Calculated properties

| compound | symmetry | case | experiment | functional | remark | result |
|---|---|---|---|---|---|---|
| tetragonal Ni4 P2 Yb1 | P42/mnm | - | - | DFT (r2SCAN) | - | density ρ 8.89 g/cm³; decomposition energy ΔEd (compound minus competing phases) 0 meV/atom; cohesive energy Ec 4.73 eV per atom; electronic density of states at the Fermi level N(EF) 0.82 per eV per atom |
| MnSb3 | Im-3 | - | - | DFT (r2SCAN) | - | formation energy per atom 0.0 eV per atom |
| tetragonal B4 Fe4 Pr1 | P42/n | - | - | DFT (r2SCAN) | - | modulus of rigidity 110 GPa; elastic modulus 268 GPa |
| Fe2CoSn | F-43m | dilute Ta solute | - | DFT (r2SCAN) | - | enthalpy of dissolution per Ta atom -0.78 eV; heat of solution of tantalum at its solubility limit -0.47 eV; volume change per Ta solute atom -2.2 Å^3 |
| BiSbS3 | Pnma | - | - | r²SCAN+rVV10 | - | modulus of rigidity 19 GPa; elastic modulus 49 GPa |
| TbAuCd | P-62m | - | - | DFT (r2SCAN) | - | bulk modulus K 89 GPa |
| monoclinic Cr1 Fe1 O6 Y2 | P21/c | - | - | r²SCAN+U | - | modulus of rigidity 98 GPa; elastic modulus 253 GPa |
| tetragonal Al4 Fe3(001) surface | I4/mmm | - | - | BEEF-vdW, on RPBE's structures | - | energy of adsorption Ead of oxygen at the BEEF-vdW level -1.41 eV; energy of adsorption Ead of nitrogen at the BEEF-vdW level -0.81 eV; ΔE_N* − ΔE_O* from BEEF-vdW 0.59 eV |
| orthorhombic O5 Si1 Zn2 | Imm2 | - | - | hybrid DFT (HSE06) | - | calculated minimum direct energy gap 4.45 eV |
| orthorhombic C1 Ti1 Zr1 | Imma | - | - | DFT (r2SCAN) | - | modulus of rigidity 76 GPa; elastic modulus 192 GPa |
| monoclinic Ge2 Ni1 Rh1 | P21/m | - | - | DFT (r2SCAN) | - | modulus of rigidity 67 GPa; elastic modulus 177 GPa |
| C2N2 | Pbca | start: r²SCAN | - | G₀W₀@r²SCAN | - | min. Eg^dir (G0W0, r2SCAN start) 8.70 eV; energy difference between the lowest direct and fundamental quasiparticle gaps (G₀W₀, r²SCAN starting point) 0.00 eV |
| monoclinic Ag2 O4 Si1 Zn1 | Pc | - | - | DD-r²SCANH with spin-orbit coupling | - | calculated E_gap 3.2 eV |
| monoclinic La2 O1 S2(10-2) surface | P21/c | - | - | DFT (r2SCAN) | - | surface energy σ 0.7 J/m² |
| orthorhombic Al1 Si2 Tm2(110) surface | Immm | - | - | DFT (r2SCAN) | - | surface energy σ 1.3 J/m² |
| monoclinic Bi1 In1 Sn4(010) surface | C2/m | - | - | DFT (r2SCAN) | perhaps lowered by a distortion | surface energy σ 0.3 J/m² |
| orthorhombic As1 Se1 Zr1 | Immm | - | - | DFT (r2SCAN) | - | total magnetic moment per atom 0.0 μB per atom |
| Ca35TaN12Te18 | P1 | (010) surface | - | r²SCAN+rVV10 | may be polar | surface energy σ 0.8 J/m² |
| orthorhombic Ga3 O7 Sm1 Sr1 | Cmm2 | - | - | hybrid DFT (HSE06) | 4f levels left out | calculated E_gap 5.0 eV |
| Ta2V2C3 | C2/m | temperature: 1600 | - | PET-MAD, by classical dynamics | - | mean CLTE, 300 K to 1600 K (MD, universal potential) 7.2 ppm/K |
| cubic antiperovskite Sr3SnO(210) surface | - | - | - | r²SCAN+rVV10 | - | workfunction 2.8 eV |
| orthorhombic Ca2 O4 Zr1 | Pbca | - | - | PBEsol ΔSCF, scaled to measurement | - | estimated position of the lowest-energy 4f–5d absorption of trivalent cerium 3.12 eV |
| cubic Li1 O8 Pa3 | Pm-3m | Vac_O^{0}, O-rich regime | - | DFT (r2SCAN) | - | formation enthalpy 5.3 eV |
| InAlO3 | P63/mmc | interstitial H | - | r²SCAN, against HSE06's band edges | - | donor level below the CBM 0.41 eV; min(ET − EV, EC − ET) for the deepest defect level 0.41 eV; acceptor ionisation energy (EA − EV) 3.64 eV; E_f(H_i⁺) at the VBM referenced to H2(g) -1.36 eV |
| tetragonal Al16 Cd1 Ge8 Mg7 N32 | I-42m | - | - | r²SCANh | - | volume 11 Å^3/atom |
| hexagonal Al5 Pd2 | P63/mmc | - | - | DFT (r2SCAN) | - | bulk modulus K 114 GPa |
| tetragonal C4 Ta3 Zr1 | I4/mmm | B as a dilute alloying solute | - | DFT (r2SCAN) | - | solution energy of B on the C site -0.29 eV; enthalpy of solution of B substituting for C at the solubility limit 0.46 eV; B_C defect relaxation volume ΔV_rel 2.0 Å^3 |
| wurtzite-stannite Ag2HgSnS4(010) surface | - | - | - | r²SCAN+rVV10 | - | ionisation energy 5.6 eV |
| LiCuTe | P4/nmm | neutral Cu vacancy, Cu-rich | - | r²SCAN+rVV10 | - | formation enthalpy -0.5 eV |
| Al3Si | Pm-3m | - | - | DFT (r2SCAN) | - | modulus of rigidity 23 GPa; elastic modulus 63 GPa |
| SbAsS3 | Pnma | - | - | the study of doping limits (r²SCAN+rVV10, against HSE06's band edges) | - | CBM energy minus n-type Fermi-level pinning energy 1.081 eV |
| monoclinic Ba2 O7 Si2 Zn1 | C2/c | - | Ba2 O7 Si2 Zn1 (C2/c): density 4.75 g/cm³ (Eu-doped) | DFT (r2SCAN) | - | density ρ 4.72 g/cm³; decomposition energy ΔEd (compound minus competing phases) -18 meV/atom; cohesive energy Ec 5.90 eV per atom |